We ran RPBE on O'3-NaNiO2 (space group C2/m) and found that its a-axis length is 5.601 Å, its b lattice parameter is 2.878 Å, its c is 5.730 Å and its β is 111.80 degrees. In experiments on it, a = 5.321, b = 2.844, c = 5.582 Å (powder diffraction, on the paper's own axes).